When Sc2W3O12 (Pbcn) is calculated with r2SCAN shifted to the HSE06 gap, the photon energy at which the direct absorption coefficient reaches 1 μm⁻¹ is 5.89 eV, the calculated E_onset − Eg is 0.12 eV, the photon energy at which the direct absorption coefficient reaches 10 μm⁻¹ is 6.11 eV, the direct-transition absorption coefficient α(589 nm) is 0.00 per μm and the theoretical maximum power conversion efficiency of a 0.5 μm thick solar cell from direct absorption is 0.0 %.

We ran r²SCAN on orthorhombic Ba4In2Am2O11 (Amm2) and found that its atomic volume is 16.8 Å3/atom.

We ran r²SCAN on orthorhombic ScCr6Ge6 (Amm2) and found that its ωp is 1.43 eV, its √⟨v_F²⟩ is 2.14 ×10⁵ m/s, its bulk resistivity × electron mean free path is 57.1 ×10⁻¹⁶ Ω m², its minimum plasma frequency is 0.96 eV, its maximum plasma energy ħω_p is 1.93 eV and its ρ × λ (best axis) is 35.0 ×10⁻¹⁶ Ω m².

When hexagonal BaNi3Au2 (P6/mmm) is calculated with r²SCAN, the E_form is -0.12 eV/atom.

When tetragonal Pt2AuZn (P4/mmm) is calculated with r²SCAN, the absorptive part of the interband relative permittivity at 0.5 eV is 30, the absorptive part of the interband relative permittivity at 0.75 eV is 21, the absorptive part of the interband relative permittivity at 1 eV is 18, the absorptive part of the interband relative permittivity at 1.25 eV is 15, the absorptive part of the interband relative permittivity at 1.5 eV is 13 and the absorptive part of the interband relative permittivity at 2 eV is 17.

When tetragonal La2RuIr3Si4 (P-4m2) is calculated with r²SCAN, the absorptive part of the interband relative permittivity at 3 eV is 11 and the absorptive part of the interband relative permittivity at 5 eV is 10.

When Sc3Zr5 (Cmmm) is calculated with r²SCAN, the E_form is 0.06 eV/atom.

When monoclinic C2H3CuN4S (P2_1/c) is calculated with r2SCAN+rVV10, the average electron effective mass is 9.90 m_e.

When monoclinic Rh3Te4 (C2/m) is calculated with r²SCAN, the L* is 76, the color coordinate a* is 2, the CIE 1976 b* coordinate is 4 and the chroma in the CIE L*a*b* colour space is 5.

We ran r2SCAN+rVV10 on orthorhombic Cs2PdRh2S4 (Fmmm) and found that its energy separation to the next valence band of the same spin is 0.02 eV.

We ran r2SCAN+rVV10 on hexagonal Ba2NiPdSb2 (P-6m2) (remark: metallic, and in good metals electrons carry most of the heat) and found that its B/G ratio is 2.32, its longitudinal wave velocity is 3.72 km s⁻¹, its speed of sound (transverse waves) is 1.94 km s⁻¹, its average acoustic velocity is 2.18 km s⁻¹, its Debye temperature (ΘD) is 211 K and its minimal lattice thermal conductivity (k_min) is 0.45 W/(m K).

When orthorhombic Rh5Al (Cmmm) is calculated with r²SCAN, the absorptive part of the interband relative permittivity at 3 eV is 15 and the absorptive part of the interband relative permittivity at 5 eV is 5.5.

We ran r2SCAN+U on Sr7Mn4O12 (P21/c) and found that its mean Bader basin volume V_Bader of Sr is 16.5 Å³, its mean Bader basin volume V_Bader of Mn is 11.7 Å³ and its mean Bader basin volume V_Bader of O is 14.5 Å³.

When rutile chromium dioxide (P4_2/mnm) is calculated with r2SCAN+U, the modulus of rigidity (G) is 118 GPa, the modulus of elasticity in tension is 306 GPa, the Poisson's ratio is 0.29, the ρ is 4.90 g/cm³, the bulk modulus (K) is 242 GPa and the elastic anisotropy index Aᵁ is 2.1. As measured, it has a density of 4.89 g/cm³ (tetragonal, 298 K) and a bulk modulus of 235 GPa (powder, high-pressure X-ray diffraction).

We ran r²SCAN on LaNiPd (P-6m2) and found that its number of 5d electrons per lanthanum atom in filled states is 2.1, its band center ε_5d − EF of occupied La states is -2.53 eV, its number of 4f electrons per lanthanum atom in filled states is 0.2, its band center ε_4f − EF of occupied La states is -2.07 eV, its number of 3d electrons per nickel atom in filled states is 8.9 and its band center ε_3d − EF of occupied Ni states is -1.59 eV.

We ran r²SCAN on tetragonal SrGa4Al3 (P4/mmm) and found that its absorptive part of the interband relative permittivity at 3 eV is 21 and its absorptive part of the interband relative permittivity at 5 eV is 4.6.